Simulation summary

crystal & symmetry & method & result & experiment \\
\hline
tetragonal Cs$_3$IrF$_7$ & P4/mbm, no. 127 & hybrid DFT (HSE06) & max abs(m) in Ir atomic spheres 0.54 μB & - \\
triclinic RbMnSn$_2$Br$_8$ & P$\bar{1}$, no. 2 & hybrid DFT (HSE06) & max abs(m) in Mn atomic spheres 4.36 μB & - \\
triclinic La$_5$Mo$_2$O$_{12}$ & P1, no. 1 & hybrid DFT (HSE06) & max abs(m) in Mo atomic spheres 0.97 μB & - \\
alpha-VO(TeO3) & P21/c & hybrid DFT (HSE06) & max abs(m) in V atomic spheres 0.75 μB & - \\
KRh2O4 & Pm & hybrid DFT (HSE06) & max abs(m) in Rh atomic spheres 0.23 μB & - \\
Sc5BTe4 & I4/m & hybrid DFT (HSE06) & max abs(m) in Sc atomic spheres 0.14 μB & - \\
Cr2O5 & Cmcm & hybrid DFT (HSE06) & max abs(m) in Cr atomic spheres 0.78 μB; max abs(m) in O atomic spheres 0.15 μB & - \\
tetragonal Cu$_3$SiO$_4$ & I$\bar{4}$2m, no. 121 & hybrid DFT (HSE06) & max abs(m) in Cu atomic spheres 0.64 μB & - \\
orthorhombic InRh$_3$O$_6$ & Cmmm, no. 65 & hybrid DFT (HSE06) & max abs(m) in Rh atomic spheres 0.92 μB & - \\
trigonal Ba$_2$Co$_2$F$_{11}$ & P3$_2$, no. 145 & hybrid DFT (HSE06) & max abs(m) in Co atomic spheres 3.16 μB; max abs(m) in F atomic spheres 0.52 μB & - \\
triclinic KMnSn$_2$Cl$_8$ & P$\bar{1}$, no. 2 & hybrid DFT (HSE06) & max abs(m) in Mn atomic spheres 3.74 μB & - \\
tetragonal CeAsO$_4$ & I4$_1$/amd, no. 141 & hybrid DFT (HSE06) & max abs(m) in Ce atomic spheres 0.95 μB & - \\
monoclinic BaAgRu$_2$O$_8$ & C2/m, no. 12 & hybrid DFT (HSE06) & max abs(m) in Ru atomic spheres 0.63 μB; max abs(m) in O atomic spheres 0.18 μB & - \\
trigonal RbNaNbCl$_6$ & P$\bar{3}$1c, no. 163 & hybrid DFT (HSE06) & max abs(m) in Nb atomic spheres 0.64 μB & - \\
trigonal CrPaAsO$_6$ & P$\bar{3}$1c, no. 163 & hybrid DFT (HSE06) & max abs(m) in Cr atomic spheres 2.34 μB; max abs(m) in As atomic spheres 0.17 μB & - \\
rhombohedral Cu$_3$RhO$_6$ & R3, no. 146 & hybrid DFT (HSE06) & max abs(m) in Cu atomic spheres 1.01 μB; max abs(m) in O atomic spheres 0.17 μB; max abs(m) in Rh atomic spheres 0.11 μB & - \\
orthorhombic Ca$_2$FeGaO$_5$ & Pnma, no. 62 & hybrid DFT (HSE06) & max abs(m) in Fe atomic spheres 3.95 μB & - \\
monoclinic CuCr$_3$(PO$_4$)$_4$ & Pm, no. 6 & hybrid DFT (HSE06) & max abs(m) in Cr atomic spheres 2.42 μB; max abs(m) in Cu atomic spheres 1.06 μB; max abs(m) in O atomic spheres 0.12 μB & - \\
monoclinic RbMnF$_4$·H$_2$O & C2/c, no. 15 & hybrid DFT (HSE06) & max abs(m) in Mn atomic spheres 3.29 μB & RbMnF4(H2O) (phase not stated): ordered moment 3.46 μB (powder, for Mn, neutron diffraction) \\
monoclinic MnBrCl & C2/m, no. 12 & hybrid DFT (HSE06) & max abs(m) in Mn atomic spheres 4.50 μB & - \\
triclinic Sr$_3$Cr$_2$O$_8$ & P$\bar{1}$, no. 2 & hybrid DFT (HSE06) & max abs(m) in Cr atomic spheres 0.77 μB & - \\
monoclinic CrI$_2$Br & C2/m, no. 12 & hybrid DFT (HSE06) & max abs(m) in Cr atomic spheres 3.04 μB & - \\
orthorhombic Rb$_2$ReO$_2$F$_4$ & Cmc2$_1$, no. 36 & hybrid DFT (HSE06) & max abs(m) in Re atomic spheres 0.36 μB & - \\
tetragonal Sr$_2$Mn$_2$O$_5$ & P4/mmm, no. 123 & hybrid DFT (HSE06) & max abs(m) in Mn atomic spheres 3.18 μB & Sr2Mn2O5 (Pbam): ordered moment 3.44 μB (for Mn, at 20 K, by neutron diffraction, on a powder) \\